Calculated properties

| Formula | Symmetry | System | Method | Result | experimental value |
|---|---|---|---|---|---|
| GaSrSiH | #156 | biaxially strained by +2% in the (0001) plane | r2SCAN+D3(BJ) | average electron effective mass 0.27 m_0 | - |
| L12 Ga3Sc | - | with the lattice vectors of ScAl3 | r2SCAN | electron-phonon coupling parameter 0.604; electronic mean free path at T = 300 K 7.828 nm | unstrained Ga3Sc (Pm-3m): electron–phonon coupling constant = 0.45 (by McMillan's formula, inverted McMillan formula from Tc and the Debye temperature) |